Calculated properties

PdPtCo$_2$O$_4$ (P2/m)
functional: HSEsol
calculated energy band gap: 0.00 eV

MgAlB4 (Immm), neutral Al vacancy, 24-atom cell, from the pure elements
functional: SevenNet-0 (machine-learned potential)
energy of formation: 1.15 eV

GST-124 (R3m)
functional: rev-vdW-DF2
unit-cell edge length a: 4.288 angstrom
lattice parameter c: 41.13 angstrom
crystallographic density D$_x$: 6.288 g/cm^3
mean NN distance: 2.994 angstrom
average spacing between neighboring layers: 13.71 angstrom
measured: GeSb2Te4 (stable, layered, R-3m): density 6.467 g/cm³ (calculated from lattice parameters)

CoPtSi4 (P4/mmm), Zn substituting for Co, 1 in 4
functional: PBEsol
N(E) within ~0.4 eV of E$_F$: 0.255 states/eV per atom

dinickel germanide (P6$_3$/mmc)
functional: PBEsol
E$_f$: -0.34 eV atom⁻¹
measured: Ni2Ge (Pnma): formation enthalpy -26.3 kcal/mol (298 K)

WTaS$_2$Se$_2$ (P3m1), substitutional As impurity at the Se site (next to 3 Ta), 1 out of 8
functional: PBE+D3(BJ)
unit-cell edge length a: 3.271 angstrom
lattice parameter c: 12.43 angstrom
⟨d⟩ from the doped site to its 3 NNs: 2.670 angstrom
relative change in volume per atom: -0.550 %

MnZnS$_2$ (P3m1)
functional: PBEsol
remark: not the ground state
highest spin moment of any atom: 4.165 Bohr magnetons

CoNi$_3$Si$_8$ (Pm$\bar{3}$m), neutral Co antisite on the Si site, supercell size: 24 atoms
functional: PBEsol
average displacement of first-nearest-neighbor atoms away from the defect site: 0.063 angstrom
largest displacement of a host atom: 0.079 angstrom

Cd$_4$Se$_3$Te (Pmm2)
functional: WC
cell volume per atom: 29.8 Å³/atom

InS, sheet
functional: HSEsol
ionisation energy: 7.01 eV

LaAl$_4$ (100) (I4/mmm), t$_{film}$ = 6.5 Å
functional: PBE
mean NN distance: 2.789 angstrom
separation of the film's two opposite outermost atomic planes: 4.611 angstrom
minimum interatomic distance: 2.592 angstrom

TaNbN$_2$ (P$\bar{6}$)
functional: vdW-DF-cx
N(E) within ~0.4 eV of E$_F$: 0.131 states/eV per atom

Zr$_2$W$_2$C$_3$ (R3m), substitutional Cl impurity at the C site (site 2 of 3), 1 out of 12
functional: PET-MAD-S 1.6 (machine-learned potential)
substitution energy: 1.71 eV

HfZrS$_2$Se$_2$ (P$\bar{3}$m1), substitutional As impurity at the Se site, 1 out of 8
functional: PET-MAD-S 1.6+D3(BJ) (machine-learned potential)
substitution energy: 2.18 eV

3R-molybdenum(IV) selenide, freestanding sheet, number of layers: 2
functional: r2SCAN+D3(BJ)
mean NN distance: 2.527 angstrom
out-of-plane distance between the outermost atoms: 9.834 angstrom
average spacing between neighboring layers: 6.519 angstrom

Sn$_2$SiGe$_3$ (11$\bar{2}$0) (P3m1), slab thickness 4.2 Å, H-passivated
functional: WC
ionisation energy: 4.95 eV

KTlCl$_2$ (10$\bar{1}$0) (P$\bar{3}$m1), t$_{film}$ = 15.0 Å
functional: LDA
calculated energy band gap: 3.44 eV

hafnium zirconate (I4$_1$/a)
functional: PBEsol
average electronic part of the relative permittivity: 5.365
directionally averaged long-wavelength refractive index: 2.316
birefringence (n$_e$ − n$_o$): -0.115

K$_2$HgO$_2$ (I4/mmm)
functional: BLYP
cell volume per atom: 22.7 Å³/atom
measured: volume 21.42 Å³/atom (diffraction)

Co3Pd (Imm2), (100) surface, 3.9 Å film
functional: PBEsol
WF: 4.67 eV

ZrTi$_3$Si$_8$ (Cm), neutral Zr antisite on the Ti site (site 1 of 2), 24-atom cell, chemical potentials of the pure elements
functional: SevenNet-l3i5 (machine-learned potential)
energy of formation: 0.04 eV

iron palladium (R$\bar{3}$m)
functional: PBEsol
unit-cell edge length a: 2.670 angstrom
lattice parameter c: 12.86 angstrom

half-Heusler ScPdSb (110), t$_{film}$ = 8.9 Å
functional: SevenNet-0 (machine-learned potential)
surface energy per unit area: 0.94 J m⁻²

β-indium(II) selenide, freestanding sheet, thickness 1 layer
functional: PBE+D3(BJ)
effective mass of electrons: 0.18 m_0

In$_2$GaAlSb$_4$ (Pmm2)
functional: PET-OMat-S (machine-learned potential)
E$_f$: -0.11 eV atom⁻¹

Zn$_5$S$_3$SeTe (100) (Imm2), t$_{film}$ = 6.0 Å
functional: PBE
mean NN distance: 2.362 angstrom
separation of the film's two opposite outermost atomic planes: 4.717 angstrom
minimum interatomic distance: 2.307 angstrom

CaO6PbSnSr (Cm)
functional: LDA
remark: doubtful: it includes the strain energy of another functional's geometry
E$_f$: -2.29 eV atom⁻¹

Fe$_3$Ni$_2$ (C2/m), neutral Ni vacancy, 30-atom cell, Ni-rich growth conditions
functional: PET-OMat-S (machine-learned potential)
energy of formation: 1.81 eV

zinc(II) sulfide (Imm2), neutral Zn vacancy, biaxially strained by +0.75% in the (110) plane, supercell of 32 atoms, zinc-rich
functional: MACE-MPA-0 (machine-learned potential)
energy of formation: 3.59 eV

Al3PAs2 (Cm)
functional: PET-OMAD-S (machine-learned potential)
E$_f$: -0.47 eV atom⁻¹

body-centered cubic molybdenum (001), t$_{film}$ = 9.4 Å
functional: EAM (force field)
surface energy per unit area: 2.47 J m⁻²
measured: Mo (Im-3m): mean surface energy 3 J/m²

RuNiAl$_6$ (11$\bar{2}$0) (P$\bar{6}$m2), t$_{film}$ = 6.3 Å
functional: PBE
N(E) within ~0.2 eV of E$_F$: 0.317 states/eV per atom